First-principles data

DFT (r2SCAN) run on tetragonal GdCu₂O₄Cl in P4/mmm finished: largest atomic magnetic moment = 6.83 μB, magnetisation μ0M = 0.52 T, magnitude of the spin polarisation P at the Fermi energy = 36 %
hybrid DFT (HSE06) run on cubic KTlMg₂F₆ in Fm-3m finished: calculated energy gap = 6.29 eV
hybrid DFT (HSE06) run on trigonal CaBe₂N₂ in P-3m1 finished: calculated energy gap = 3.09 eV
r²SCAN+rVV10 run on γ-magnesium silver antimonide finished: formation energy from the elements = -0.23 eV atom⁻¹
DFT (PBE) run on trigonal KPbLuF₆ in P31c finished: average volume per atom = 14.5 Å³/atom
DFT (r2SCAN) run on rhombohedral ordered K₀.₅Na₀.₅Ta₀.₅Nb₀.₅O₃ in R-3 finished: calculated density = 5.12 g/cc, E_hull (compound itself excluded from the hull) = 34 meV atom⁻¹, cohesion energy = 6.14 eV atom⁻¹
r²SCAN+rVV10 run on RaHgSe2 in Pmc21 finished: formation energy from the elements = -1.30 eV atom⁻¹
r²SCAN+D4 run on LiAsTeS in C2 finished: calculated density = 4.20 g/cc, E_hull (compound itself excluded from the hull) = 41 meV atom⁻¹
DFT (r2SCAN) run on monoclinic CsNi₂As₂ in C2/c finished: average volume per atom = 23.1 Å³/atom
DFT (r2SCAN) run on monoclinic CuFe₂S₃ in Cc finished: average volume per atom = 18.8 Å³/atom [experimental value: CuFe2S3 (Pnma): volume = 18.68 Å³/atom (diffraction)]
r²SCAN+U+rVV10 run on triclinic LuCrF₅ in P-1 finished: average volume per atom = 15.3 Å³/atom
DFT (r2SCAN) run on hexagonal HfBe₂ in P6/mmm finished: modulus of rigidity (G) = 111 GPa, Young's modulus = 259 GPa